Computed values

Crystal & Symmetry & System & Theory & Remark & Result & measured \\
\hline
orthorhombic Mo$_{2}$CoB$_{2}$ & Immm, No. 71 & +1% biaxial strain in the (001) plane, other dimensions held & PET-OMAD-S (machine-learned potential) & - & strain-induced change in total energy 4.087 meV/atom; direction-averaged in-plane stress σ$_{ip}$ (positive for tension) 6.425 GPa & - \\
MnRe3Ga4Si4 & I4mm & +3% uniaxial strain along [110] & PBEsol & without LO-TO splitting & highest phonon wavenumber at q = 0 (without LO–TO splitting) 440 cm-1 & - \\
Ti6PtIn & Pm-3 & - & PBEsol & - & heat of formation -0.41 eV atom⁻¹ & - \\
trigonal ZrMoSe$_{3}$Te & P3m1, No. 156 & at 1 GPa & BEEF-vdW & - & mean atomic volume 24.3 Å^3/atom & - \\
monoclinic Cs$_{3}$RbCu$_{2}$P$_{2}$ & Pm, No. 6 & -1.2% biaxial strain in the (100) plane & PBEsol & - & mean atomic volume 30.3 Å^3/atom & - \\
monoclinic Fr$_{2}$Li$_{3}$I$_{2}$Br$_{3}$ & C2/m, No. 12 & - & r2SCAN & - & mean atomic volume 35.7 Å^3/atom & - \\
monoclinic RbKS$_{5}$ & Cm, No. 8 & at 3 GPa & HSE06 & - & calculated energy band gap 2.37 eV & - \\
RbAuI2 & P63/mmc & - & r²SCAN0 & - & calculated minimum direct band gap 5.117 eV & - \\
TiWS2Te2 & P-6m2 & +1% uniaxial strain along [11-20] & HSE06 & - & calculated energy band gap 0.00 eV & - \\
rhombohedral Pb$_{4}$GeSe$_{3}$Te$_{2}$ & R3m, No. 160 & - & HSE06 & - & heat of formation -0.43 eV atom⁻¹ & - \\
CsCl-type RhIn & - & +1.6% biaxial strain in the (110) plane & WC & - & average DOS within approximately ±0.2 eV of the Fermi level 0.588 states/eV per atom; ⟨v$_{F}$⟩ 4.097 10⁵ m/s & - \\
orthorhombic LaPtPdAu & Pmmm, No. 47 & - & PBEsol & without LO-TO splitting & highest phonon wavenumber at q = 0 (without LO–TO splitting) 160 cm-1 & - \\
tetragonal AuAg$_{2}$Zn & P4/mmm, No. 123 & on the lattice of AuCu2Zn & MN12-SX & - & calculated energy band gap 0.00 eV & - \\
Pt2AuZn3 & P4/mmm & - & WC & - & calculated energy band gap 0.00 eV & - \\
Ba3SiO5 & P-43m & - & PBEsol & - & static dielectric constant ε$_{0}$ 16.0 & - \\
cubic Ni$_{2}$In & Fd-3m, No. 227 & - & HISS & - & mean atomic volume 13.4 Å^3/atom & Ni2In (P63/mmc): volume 12.97 Å³/atom (diffraction) \\
tetragonal Y$_{2}$SbO$_{2}$ & I4/mmm, No. 139 & - & MACE-MPA-0 (machine-learned potential) & - & elastic stiffness constant C$_{44}$ 21.23 GPa; ν$_{H}$ 0.346; longitudinal wave velocity of the polycrystalline aggregate 4.851 km s⁻¹; isotropic aggregate V$_{S}$ 2.354 km s⁻¹; Debye characteristic temperature from elastic data 290.7 K & - \\
cubic thallium hexafluorosilicate & Fm-3m, No. 225 & - & PBEsol & - & lowest q = 0 optical phonon frequency ν$_{opt}$ (minus sign if imaginary) 43.77 cm-1 & - \\
MgCd3O4 & P-4m2 & - & r²SCANh & - & calculated minimum direct band gap 1.326 eV & - \\
tetragonal ordered CdS$_{0.5}$Se$_{0.5}$ & P-4m2, No. 115 & - & r2SCAN & - & cell length a 4.251 Å; unit-cell edge length c 6.006 Å; ρ 5.138 g/cm3; average nearest-neighbor distance 2.582 Å; minimum first-shell coordination distance d$_{min}$ of Cd 2.562 Å; largest Cd–ligand distance in the first coordination shell 2.644 Å & - \\
rhombohedral Sr$_{3}$CuAg$_{2}$As$_{3}$ & R32, No. 155 & at 2 GPa & r2SCAN & - & mean atomic volume 23.6 Å^3/atom & - \\
tetragonal Co$_{2}$TaSi$_{3}$ & P-4m2, No. 115 & - & PET-OMat-S (machine-learned potential) & without LO-TO splitting & highest phonon wavenumber at q = 0 (without LO–TO splitting) 352 cm-1 & - \\
cubic TaAu & Pm-3m, No. 221 & 1 + 1 superlattice & WC & - & calculated energy band gap 0.00 eV & - \\
YSc2GaO & P4/mmm & - & vdW-DF2 & doubtful: it includes the strain energy of another functional's geometry & heat of formation -1.50 eV atom⁻¹ & - \\